Simulation summary

compound, symmetry, method, remark, calculated E_gap [eV], lab value
PrBS3, Pna21, r2SCAN meta-GGA, 4f levels left out, 2.77, -
ZrCuGe2, P4/nmm, r2SCAN meta-GGA, -, 0.00, -
CaAl2ThO6, Pmc21, DD-r²SCANH with spin-orbit coupling, -, 7.59, -
SiOS, P212121, HSE06 hybrid DFT, -, 5.61, -
orthorhombic perovskite LaGaO3, -, r2SCAN meta-GGA, -, 4.39, band gap = 4.4 eV
C14 Laves phase Mo2Ni3Si, -, r2SCAN meta-GGA, -, 0.00, -
Ba2Pt, Pnma, r2SCAN meta-GGA, -, 0.00, -
CsRbPtGe, P21/m, r²SCAN+rVV10, -, 0.00, -
pyrite-type ZnS2, -, DD-RSH-CAM with spin-orbit coupling, -, 2.80, band gap = 2.7 eV
Hg4SiSe6, Cc, r²SCAN+rVV10, -, 0.31, -
BaSrAgSi, Pmmn, DFT (PBE), -, 0.00, -
CdTaF7, Cmcm, HSE06 hybrid DFT, -, 7.21, -
Li2MgO2, P-3m1, DD-r²SCANH, -, 8.93, -
PbZrSi2O8, I-4m2, r²SCAN+rVV10, -, 1.92, -
Hg2GaTaO6, R-3, HSE06 hybrid DFT, -, 2.63, -
AlOCl, Pmmn, DD-r²SCANH, -, 9.41, -